DFT results

Crystal & Space group & System & Theory & V/N [A^3/atom] & lab value \\
\hline
B2 MgAg & Pm-3m & - & LAK & 19.1 & volume 18.00 Å³/atom (diffraction) \\
Mo4Ti8CN3 & P-3m1 & P = 12 GPa & MACE-MPA-0 (machine-learned potential) & 12.5 & - \\
Zn8S3Se3Te2 & P3m1 & - & PBE+D3 & 23.4 & - \\
ZrSiSe & P4/nmm & - & GGA-PBE & 18.9 & volume 18.30 Å³/atom (diffraction) \\